PBEsol+SOC gives AlCo3Ge2 (P6/mmm, hexagonal) (at the lattice parameters of SnCo3Ge2) a magnetization M of 0.03 μ_B/atom. DFT-PBEsol predicts that MnFeCoSn (Pmmm) has a magnetization M of 1.48 μ_B/atom. Measurements on MnFeCoSn (alloy, F-43m) find a saturation moment per atom of 1.01 μB (SQUID magnetometry). HISS gives Nb3CoMo4 (P4/mmm, tetragonal) a magnetization M of 0.29 μ_B/atom. DFT-PBEsol gives RuAuBi2O6 (R3, rhombohedral) a magnetization M of 0.03 μ_B/atom.